CsDy2Ag3Te5 (Cmcm): calculated and measured properties

Volume: experiment: 30.92 Å³/atom (293 K, diffraction) | calculated: r2SCAN+rVV10 30.77 Å³/atom